Formula	Space group	Theory	Enthalpy of formation [eV/atom]	lab value
rhenium disilicide (ReSi2)	I4/mmm, #139	PBE	-0.18	formation enthalpy = -0.312 eV/atom (tetragonal, 298 K, uncertainty 31.4 kJ/mol)
barium sulfate (BaSO4)	I-42m, #121	r2SCAN	-2.40	BaSO4 (barite, Pnma): formation enthalpy = -1473 kJ/mol (298 K)
B3C2Ni2Th2	Cmcm, #63	r2SCAN	-0.53	-
sodium hydrogen cyanamide (NaCN2H)	Pbcm, #57	r2SCAN	-0.35	-
Al2CuTe4Tl	Amm2, #38	HSE06+D3	-0.39	-
Na3ScV2O8	C2/m	r2SCAN	-2.73	-
CoHfP	Pnma, #62	PBEsol	-1.23	-
Dy3O16ScV4	P-4m2, #115	PBEsol	-3.05	-
γ-cuprous iodide	F-43m, #216	HSE06+D3	-0.27	formation enthalpy = -0.351 eV/atom (298.15 K)
Cu2O	Pn-3m	r²SCAN+rVV10	-0.49	formation enthalpy = -0.578 eV/atom
cubic barium titanium oxide	-	r2SCAN	-3.40	BaTiO3 (P4mm): formation enthalpy = -1660 kJ/mol (298 K, Barin's thermochemical tables)
BiLuRh	F-43m, #216	r²SCAN+rVV10	-0.80	-